Within HSE12s, Ta₃N₅ (Cmcm, #63) (+1.5% uniaxial strain along [001]) is found to have a theoretical band gap of 2.25 eV.
chalcopyrite CdGeAs2 (I-42d) (-3.6% biaxial strain in the (100) plane, other dimensions held) was studied in B3LYP, where its theoretical band gap equals 1.05 eV. Experimentally, unstrained CdGeAs2 (I-42d) has a band gap of 0.57 eV.
InAl₂NSb₂ (Cm, #8) was studied in DFT (PBEsol), where its theoretical band gap equals 0.00 eV.
RuWMoO₈ (Cm, #8) was studied in PBEsol+DMFT, where its theoretical band gap equals 0.00 eV.
Mg₂HfZrN₄ (P2/m, #10) (-2% biaxial strain in the (001) plane) was studied in r²SCANh, where its theoretical band gap equals 1.98 eV.
Within hybrid DFT (HSE06), Ru₄PtNi (Pm, #6) (Amm2 order) is found to have a theoretical band gap of 0.00 eV.
TaTiVMo₅ (I4mm, #107) was studied in DFT (PBEsol), where its theoretical band gap equals 0.00 eV.
Within hybrid DFT (HSE06), Sr₄GeTeSe₄ (I4/m, #87) is found to have a theoretical band gap of 1.94 eV.
Mg2SnCdSe4 (C2/m) (-1.5% biaxial strain in the (010) plane) was studied in hybrid DFT (HSE06), where its theoretical band gap equals 0.85 eV.
Within MN15, wurtzite MgSe (P6₃mc, #186) (-0.75% uniaxial strain along [11-20]) is found to have a theoretical band gap of 4.74 eV. In the lab, unstrained MgSe (zinc blende, F-43m) shows a band gap of 4.05 eV (300 K).
BaMnNiP₂ (I4̄m2, #119) (+4.5% shear strain between [001] and [100]) was studied in hybrid DFT (HSE06), where its theoretical band gap equals 0.00 eV.
Within HSE12, CuMn₂NbO₆ (R3, #146) is found to have a theoretical band gap of 2.25 eV.
CoPt3Al12 (P4/mmm) (-0.75% biaxial strain in the (001) plane) was studied in DFT (r2SCAN), where its theoretical band gap equals 0.00 eV.
SrPd₂B₂ (Fddd, #70) was studied in DFT (r2SCAN), where its theoretical band gap equals 0.00 eV.
Within sX-LDA, Pt₂In (Fm3̄m, #225) (at 15 GPa) is found to have a theoretical band gap of 0.00 eV.
PtCo₃Ni (R3m, #160) was studied in HSEsol (remark: doubtful: the cell isn't fully relaxed), where its theoretical band gap equals 0.00 eV.
PbZrO₃ (R3̄, #148) (+1.5% uniaxial strain along [0001], other dimensions held) was studied in DFT (PBEsol) (remark: doubtful: it relaxed to a cell whose proportions differ from the given one's by over 8%), where its theoretical band gap equals 2.87 eV.
Within PBEsol+SOC, Mn4CuAl5 (P4/mmm) is found to have a theoretical band gap of 0.00 eV.
Within r²SCAN+rVV10, C₁₄H₁₆Cu₂N₈S₄ (P1̄, #2) (at 0.5 GPa) is found to have a theoretical band gap of 0.80 eV.
TiCrP (P6̄2m, #189) (+2.4% biaxial strain in the (0001) plane) was studied in DFT (r2SCAN), where its theoretical band gap equals 0.00 eV.
Within r²SCAN+D3(BJ), C₅H₄N₂O₃S₂ (P1̄, #2) (at 1 GPa) is found to have a theoretical band gap of 2.22 eV.
Within rMS-RPBEl, a nanosheet of ordered CdSe₀.₅Te₀.₅ is found to have a theoretical band gap of 0.00 eV.
TaPtSe₃Te (Cm, #8) was studied in HSE06+D3(BJ), where its theoretical band gap equals 0.00 eV.
Sc₅Pt₄Li (P4/mmm, #123) was studied in DFT (r2SCAN), where its theoretical band gap equals 0.00 eV.